Calculated properties

Task: estimate the r²SCAN result for Al1 Ni1 Si2 [Cmce] (no spin).
Answer: formation energy -0.18 eV per atom

Q: What does r²SCAN give for Be1 Lu2 Si1 [P21/m] (no spin)?
A: The B0 is 83 GPa.

Task: estimate the r²SCAN result for NaAlSe2 [I4/mcm].
Answer: mean atomic volume 23.1 Å^3/atom
When NaAlSe2 (C2/c) is measured, the volume is 24.88 Å³/atom (diffraction).

Task: estimate the r²SCAN result for Co2 Fe15 Nd2 [R-3m].
Answer: mean atomic volume 14.1 Å^3/atom

Task: estimate the r²SCAN result for As1 Mn2 [P4/nmm].
Answer: B0 75 GPa

Q: What does r²SCAN give for Mg2 O4 Ti1 [P4322]?
A: The magnetic moment is 0.00 Bohr magnetons per atom.

Task: estimate the r²SCANh result for Fe1 K2 O4 [Pnma].
Answer: maximum atomic magnetic moment μ_max 1.36 μ_B, Js 0.00 T and energy of the lowest non-ferromagnetic order relative to the ferromagnetic state -1 meV per magnetic atom

Q: What does r²SCAN with spin-orbit coupling give for Ir1 Ni1 Si1 [F-43m]?
A: The Fermi-surface-averaged spin splitting in r²SCAN is 109 meV.

Q: What does r²SCAN+U give for Fe1 Li3 O3 [Pnma]?
A: The magnetic moment is 0.00 Bohr magnetons per atom.

Task: estimate the revTPSS result for CaIn3 [Pm-3m].
Answer: magnetic moment 0.00 Bohr magnetons per atom

Q: What does r²SCAN give for AgAsO2 [P21]?
A: The G-modulus is 17 GPa and the Young's modulus E is 43 GPa.

Q: What does r²SCAN+U give for Cr5 O12 [Pbcn]?
A: The formation energy is -1.82 eV per atom.
Experiment gives Cr5 O12 (Pbcn) a formation enthalpy of -2888.9 kJ/mol (298 K).

Q: What does PBEsol+DMFT at 600 K with a fixed double counting give for XA-type Fe2CoSi?
A: The DMFT magnetic-ion character of the band-edge states (lesser of the two edge values, 0 if there is no gap or a broad band defines it) is 0.00 %.

Task: estimate the r²SCAN result for the (101) facet of Bi1 In1 S2 [P21/m].
Answer: γ_surf 0.43 J m-2

Task: estimate the r²SCAN result for Cd4 S1 Se1 Te2 [I-4].
Answer: magnetic moment 0.00 Bohr magnetons per atom

Task: estimate the r²SCAN with spin-orbit coupling in second variation result for Al3 Fe4 [I4/mmm].
Answer: orbital moment mL of the most magnetic atom calculated with r²SCAN 0.051 μ_B

Q: What does PBEsol, Reuss's bound at 300 K give for Au1 Ge1 Sc1 [P63mc]?
A: The PBEsol-calculated K_Reuss at 300 K is 105.6 GPa.

Task: estimate the r²SCAN result for SrBi2O6 [P-31m].
Answer: mass per unit volume 6.92 g cm⁻³, formation energy with respect to competing phases 21 meV/atom and E_coh 4.09 eV per atom

Q: What does r²SCAN+rVV10 give for L21 ScPt2In?
A: The B0 is 165 GPa.

Task: estimate the HSE result for Mg3 Ni1 O4 [Pm-3m].
Answer: maximum atomic magnetic moment μ_max 1.67 μ_B, Js 0.00 T and energy of the lowest non-ferromagnetic order relative to the ferromagnetic state -135 meV per magnetic atom

Q: What does r²SCAN give for CdAl4P4Se [R3m]?
A: The mean atomic volume is 21.8 Å^3/atom.

Q: What does diffusion Monte Carlo on cohesion (with LDA's fixed nodes) give for Ca1 O2 [I4/mmm]?
A: The atomisation energy per atom calculated with diffusion QMC is 4.46 eV per atom.

Q: What does r²SCAN give for NiPd4 [I4/mmm] (remark: the magnetic order is undecided)?
A: The magnetic moment is 0.43 Bohr magnetons per atom.

Task: estimate the r²SCAN+U result for Cr1 F6 K1 [R-3].
Answer: mean atomic volume 13.8 Å^3/atom